Simulation summary

PET-OMat-S (machine-learned potential) run on MgCdSn2P2As2 (space group P1), -1.5% uniaxial strain along [100] finished: mean atomic volume = 27.3 Å^3/atom
LDA run on BSe (space group P-3m1) (remark: without LO-TO splitting) finished: maximum zone-center phonon frequency (no LO-TO splitting) = 1051 cm-1
OFR2 run on Rb2ZnO2 (space group I4/mmm) finished: directional harmonic mean hole mass ⟨1/m_h*⟩⁻¹ = 2.160 mₑ
r²SCAN run on InGaAlAs3 (space group P3m1), -3% uniaxial strain along [0001] finished: mean atomic volume = 24.2 Å^3/atom
MACE-MPA-0 (machine-learned potential) run on BaZnTe2O7 (space group Ama2), -3% biaxial strain in the (001) plane, other dimensions held finished: lowest ω_opt(Γ) (< 0 if imaginary) = 28.70 cm-1
PET-OMAD-S (machine-learned potential) run on RbIO3 (space group R3c) finished: mean atomic volume = 17.8 Å^3/atom [experimental value: RbIO3 (Pm-3m): volume 18.47 Å³/atom (diffraction)]
HSE run on MoP2 (space group C2/m), -3% biaxial strain in the (001) plane finished: mean atomic volume = 13.7 Å^3/atom
SOGGA11 run on PdAuCu (space group I4mm), on the lattice of PdAuAg finished: calculated band gap = 0.00 eV
HSE run on Nb3V2 (space group Fmmm) (remark: doubtful: it relaxed to a cell whose proportions differ from the given one's by over 8%) finished: density of states within about 0.4 eV of the Fermi energy = 1.078 states/eV per atom, Γ-point frequency of the computational cell's topmost phonon branch = 255.0 cm-1
GGA-PBEsol run on BeZn2S3 (space group Imm2) finished: heat of formation = -0.89 eV per atom
r²SCAN run on Sr3Ca3GeO8 (space group C2/m), +3% biaxial strain in the (001) plane finished: cell parameter a = 9.993 Å, unit-cell parameter b = 10.01 Å, unit-cell parameter c = 6.862 Å, volumetric mass density = 4.031 g/cc, average nearest-neighbor distance = 2.227 Å, shortest bond length from Ca to its first coordination sphere = 2.403 Å
r²SCAN run on Al3NP2 (space group P63mc), at 5 GPa finished: lowest ω_opt(Γ) (< 0 if imaginary) = 60.04 cm-1
vdW-DF-cx run on Nb6RhPt (space group Pm-3) finished: heat of formation = -0.34 eV per atom
GGA-PBEsol run on Ag3PtCu2Al2 (space group Fmmm) finished: density of states within about 0.4 eV of the Fermi energy = 0.332 states/eV per atom, arithmetic mean of the Voigt and Reuss shear moduli = 37.36 GPa, Hill-averaged Young's modulus = 103.5 GPa, Γ-point frequency of the computational cell's topmost phonon branch = 279.1 cm-1, ν_H = 0.385, longitudinal sound velocity v_l (polycrystalline) = 4.456 km/s
MACE-MPA-0 (machine-learned potential) run on YZnGa2Al4 (space group P4/mmm) finished: K_0 = 72 GPa
HSE run on Pt5GaP (space group P4/mmm), -4.5% uniaxial strain along [110], other dimensions held finished: lowest ω_opt(Γ) (< 0 if imaginary) = 65.23 cm-1
r²SCAN run on Mo7Cu (space group P4/mmm) finished: density of states within about 0.2 eV of the Fermi energy = 0.848 states/eV per atom
HSE12s run on TaPt2 (space group Cmcm) finished: calculated band gap = 0.00 eV
GGA-PBEsol run on B7P4Sb3 (space group R3m) finished: arithmetic mean of the Voigt and Reuss shear moduli = 108.2 GPa, Hill-averaged Young's modulus = 255.4 GPa, C11 = 279.4 GPa, C12 = 65.45 GPa, C13 = 44.20 GPa, C33 = 330.5 GPa
vdW-DF3-opt2 run on Zr2InN (space group P63/mmc), +2% biaxial strain in the (11-20) plane, other dimensions held finished: density of states within about 0.2 eV of the Fermi energy = 0.437 states/eV per atom
rVV10 run on ordered MoS0.25Te1.75 (space group P3m1), -3% uniaxial strain along [0001] finished: mean atomic volume = 24.8 Å^3/atom
r²SCAN run on MgZn3Te4 (space group P-4m2) finished: calculated band gap = 1.96 eV [experimental value: MgZn3Te4 (alloy, F-43m): band gap 2.4 eV (UV-vis-NIR transmittance)]
HSE run on ScZrCo2 (space group Cmmm) finished: total magnetic moment per atom = 0.29 μB per atom
r2SCAN+SOC run on Ba5In (space group P4/mmm) finished: mean atomic volume = 57.3 Å^3/atom